NaSi (space group C2/c) by GGA-PBE => cell volume per atom 24 Å³/atom; vs experiment: volume = 24.23 Å³/atom (293 K, diffraction)
AgCuAl3 (space group Cm), +0.8% uniaxial strain along [100] by r²SCAN => average DOS within approximately ±0.2 eV of the Fermi level 0.301 states/eV per atom, energy relative to the unstrained structure 0.396 meV/atom, σ_uniaxial (tensile > 0) 0.855 GPa